DFT results

DyAuGe (P63mc) by DFT (r2SCAN) → volume per atom 20.7 A^3/atom; vs measured: volume = 20.46 Å³/atom (diffraction)
ZnBeGe₂N₄ (Pc, No. 7) by DFT (r2SCAN) → volume per atom 10.2 A^3/atom
Dy₄Te₃S₄ (C2/m, No. 12) by DFT (r2SCAN) → volume per atom 27.7 A^3/atom
Cu₂₄Sn₃RuW₄S₃₂ (I4̄2m, No. 121) by DFT (r2SCAN) → volume per atom 18.5 A^3/atom
MnCo₂Al₄ (R3̄m, No. 166) by DFT (r2SCAN) → volume per atom 13.2 A^3/atom
Mg₈Pt₄B (Fd3̄m, No. 227) by DFT (r2SCAN) → volume per atom 17.6 A^3/atom
WAg₈Ge₇Si₈P₂₄ (Cm, No. 8) by r2SCANh → volume per atom 20.0 A^3/atom
KSbTe₂ (R3̄m, No. 166) by r2SCANh → volume per atom 35.7 A^3/atom
CsCl-type TiCo, no spin by DFT (r2SCAN) → volume per atom 12.8 A^3/atom
CuGa₂AsSe₂ (I4̄m2, No. 119) by r2SCAN+rVV10 → volume per atom 21.9 A^3/atom
Ti₃ON₃ (I4̄3m, No. 217) by DFT (r2SCAN) → volume per atom 10.7 A^3/atom
Ti₂Cd (I4/mmm, No. 139) by DFT (r2SCAN) → volume per atom 18.2 A^3/atom; vs measured: volume = 18.36 Å³/atom (diffraction)
NiC₄O₄ (Pa3̄, No. 205) by r2SCAN+rVV10 → volume per atom 15.5 A^3/atom
CaSnO₃ (calcium stannate) (Pnma, No. 62) by r2SCAN+rVV10 → volume per atom 12.3 A^3/atom; vs measured: volume = 12.42 Å³/atom (diffraction)
Bi₆SbO₁₂ (R3̄, No. 148) by DFT (r2SCAN) → volume per atom 15.3 A^3/atom
PdAg₂ (C2/m, No. 12) by DFT (r2SCAN) → volume per atom 16.4 A^3/atom
Ho₃CrO₆ (R3̄, No. 148) by r2SCAN+rVV10 → volume per atom 13.1 A^3/atom
ordered In₁.₇₅Ga₀.₂₅O₃ (C2/c, No. 15) by DFT (r2SCAN) → volume per atom 12.7 A^3/atom
Th2Ni7 (R-3m) by DFT (r2SCAN) → volume per atom 14.4 A^3/atom
V₄SiSb₂ (I4/mcm, No. 140) by DFT (r2SCAN) → volume per atom 17.0 A^3/atom
Na2HgTe2 (Ibam) by optB86b-vdW → volume per atom 30.9 A^3/atom
Sr₄PdZn₃ (Pmm2, No. 25) by DFT (r2SCAN) → volume per atom 30.3 A^3/atom
Sr₃SiO₅ (tristrontium silicate) (I4/mcm, No. 140) by DFT (r2SCAN) → volume per atom 14.2 A^3/atom; vs measured: Sr3SiO5 (P4/ncc): volume = 14.45 Å³/atom (diffraction)
BaZrTeO₆ (P312, No. 149) by r2SCAN+rVV10 → volume per atom 16.0 A^3/atom